LiP3H2 (No. 14) was studied in hybrid DFT (HSE06), where its calculated band gap equals 2.3 eV.
Within DD-r2SCANH with spin-orbit coupling, W2O3(BO3)2 (No. 155) is found to have a calculated band gap of 4.0 eV.
Within hybrid DFT (HSE06), Ba2MgS3 (No. 62) is found to have a calculated band gap of 3.2 eV.
Bi4Se5S (No. 12) was studied in hybrid DFT (HSE06), where its calculated band gap equals 0.5 eV.
Within hybrid DFT (HSE06), ZnIr2S4 (C2/m) is found to have a calculated band gap of 1.2 eV.
Na18PtV5Cl36 (No. 2) was studied in hybrid DFT (HSE06), where its calculated band gap equals 2.1 eV.
Within HSEsol, chalcopyrite zinc tin phosphide is found to have a calculated band gap of 1.7 eV. Experiment gives it a band gap of 1.66 eV (chalcopyrite, at Γ).
Na2ZnGeO4 (Pna21) was studied in DFT (r2SCAN), where its calculated band gap equals 3.2 eV.
Within DFT (r2SCAN), Mg3Zn2O5 (No. 139) is found to have a calculated band gap of 2.8 eV.
UReB4 (No. 65) was studied in DFT (r2SCAN), where its calculated band gap equals 0.0 eV.
Within hybrid DFT (HSE06), YTi2O5F (No. 62) is found to have a calculated band gap of 4.7 eV.
Within DD-RSH-CAM with spin-orbit coupling, Tl3Zn2Ta3O14 (No. 166) is found to have a calculated band gap of 2.4 eV.
CsHf6Si10Te2 (P-4m2) was studied in DFT (r2SCAN), where its calculated band gap equals 0.0 eV.
Within hybrid DFT (HSE06), Ba2La2Cu2Ti2O11 (No. 123) is found to have a calculated band gap of 2.7 eV.
MgZnAs2 (No. 29) was studied in HSE06 with spin-orbit coupling, where its calculated band gap equals 1.0 eV.
beryllium aluminum oxide (No. 227) was studied in HSEsol, where its calculated band gap equals 8.8 eV. As measured, BeAl2O4 (Pnma) has a band gap of 9.0 eV (single crystal, 300 K, estimate from VUV reflection and luminescence excitation spectra).
Within hybrid DFT (HSE06), CaZnF4 (I41/a) is found to have a calculated band gap of 7.8 eV.
Within hybrid DFT (HSE06), LuSc3O6 (No. 206) is found to have a calculated band gap of 5.5 eV.
In34WN36 (No. 143) was studied in hybrid DFT (HSE06), where its calculated band gap equals 0.7 eV.
In2ThSe3 (No. 12) was studied in hybrid DFT (HSE06), where its calculated band gap equals 1.6 eV.
Within r2SCAN+rVV10, CsHf2Te3Se (No. 166) is found to have a calculated band gap of 0.0 eV.
Within hybrid DFT (HSE06), Na2CuIn3Hf3S12 (No. 2) is found to have a calculated band gap of 2.1 eV.
La2SiF2 (No. 164) was studied in hybrid DFT (HSE06), where its calculated band gap equals 0.5 eV.
Within GW (G0W0@r2SCAN), GeNb2Mo2S8 (No. 64) (start: r²SCAN) is found to have a calculated band gap of 1.0 eV.
Within hybrid DFT (HSE06), calcium-ferrite-type CaGa2O4 (Pnma) is found to have a calculated band gap of 5.0 eV.
Within DFT (r2SCAN), Ni8GaAl (P4/mmm) is found to have a calculated band gap of 0.0 eV.
Within DFT (r2SCAN), MnCo6Al5 (No. 164) is found to have a calculated band gap of 0.0 eV.
CuSc7Zr8N16 (I4/mmm) was studied in DFT (r2SCAN), where its calculated band gap equals 0.0 eV.
Within hybrid DFT (HSE06), Bi2OSe2 (No. 129) is found to have a calculated band gap of 1.1 eV.
CsNa2P11 (No. 155) (start: r²SCAN) was studied in GW (G0W0@r2SCAN), where its calculated band gap equals 3.2 eV.
Hg4SeS3 (No. 31) was studied in r2SCANh, where its calculated band gap equals 0.2 eV.
Within an optimally tuned hybrid with spin-orbit coupling, Li2Cd2S3 (No. 166) is found to have a calculated band gap of 3.2 eV.